Simulation summary

Formula; Space group; Case; Functional; Remark; Result; measured
GeSiO4; No. 65; ε_[100] = -1%, uniaxial; HSE06@PBE; -; computed minimum direct band gap 4.682 eV; -
Zn4PbSe5; No. 139; -; PET-OMat-S (machine-learned potential); -; lowest Γ-point phonon frequency excluding acoustic modes (imaginary reported as negative) -107.0 1/cm; -
Mo4S6SeTe; Pm; +2.25% shear strain between [010] and [001]; GFN1-xTB (tight binding); doubtful: it relaxed to a cell whose proportions differ from the given one's by over 8%; CBM effective mass 0.85 m_e; -
Bi2MnCd; No. 129; -; PET-OMat-S (machine-learned potential); not the ground state; V/N 26 Å^3/atom; -
Sn2LaNaO6; No. 225; -; DFT (PBEsol); -; V/N 13 Å^3/atom; -
NbTi2N3; No. 139; biaxial ε∥ = +1.5%, (001) plane; PET-OMat-S (machine-learned potential); -; "strain energy 8.078 meV per atom; avg. in-plane stress (+ = tension) 8.233 GPa"; -
MoWC; No. 119; ε_[110] = +0.8%, uniaxial; DFT (PBEsol); -; "a-axis length 4.284 Å; c 7.976 Å; mass density 13.24 g/cm3; average nearest-neighbor distance 2.068 Å; minimum distance from W to its nearest neighbors 2.052 Å; distance from tungsten to the furthest atom in its first coordination sphere 2.143 Å"; -
Ta2O5; No. 59; +2.25% [010] uniaxial strain, lateral dimensions fixed; DFT (PBEsol); -; "hole conductivity effective mass (directional harmonic mean) 2.234 m_e; strain energy 7.653 meV per atom; uniaxial stress (tension positive) 8.166 GPa"; -
Ge3Si3N8; No. 146; biaxial ε∥ = +0.8%, (0001) plane; DFT-LDA; -; strain along the (0001) plane normal -0.407 %; -
Al4GaAs5; No. 160; biaxial ε∥ = +3.6%, (0001) plane; DFT (PBE); -; "a-axis length 4.204 Å; c 48.84 Å; mass density 3.681 g/cm3; average nearest-neighbor distance 2.487 Å; minimum distance from As to its nearest neighbors 2.481 Å; distance from arsenic to the furthest atom in its first coordination sphere 2.552 Å"; -
NbP; No. 109; biaxial ε∥ = -0.75%, (110) plane; PET-MAD-S 1.6 (machine-learned potential); -; V/N 16 Å^3/atom; -
MoTaSi2; R-3m; -; PET-MAD-S 1.6 (machine-learned potential); -; "G_VRH 62.14 GPa; E_VRH 165.1 GPa; elastic tensor component C11 235.8 GPa; elastic tensor component C12 106.8 GPa; elastic tensor component C13 136.6 GPa; elastic tensor component C33 211.8 GPa"; -
NaCsCl2; No. 166; biaxial ε∥ = -1.5%, (0001) plane; PBEsol+SOC; -; computed E_gap 4.4 eV; -
cubic antiperovskite Ca3GeO; No. 221; -; MS2; -; V/N 21 Å^3/atom; volume = 21.14 Å³/atom (diffraction)
PbSi9; No. 160; at a pressure of 2 GPa; GFN1-xTB (tight binding); -; V/N 23 Å^3/atom; -
Hf2SrBaO6; No. 123; -; GLLB-SC; -; CBM effective mass 0.56 m_e; -